Co2Mn3O8 (Pmn21): theory against experiment

### Volume
| source | value | notes |
|---|---|---|
| HSE06 hybrid DFT | 10.06 Å³/atom | calculated |
| r2SCAN+U | 10.13 Å³/atom | calculated |
| r2SCAN meta-GGA | 9.92 Å³/atom | calculated |
| expt. | 10.16 Å³/atom | diffraction |

### Density
| source | value | notes |
|---|---|---|
| HSE06 hybrid DFT | 5.22 g/cm³ | calculated |
| r2SCAN+U | 5.18 g/cm³ | calculated |
| r2SCAN meta-GGA | 5.29 g/cm³ | calculated |
| expt. | 5.13 g/cm³ | orthorhombic |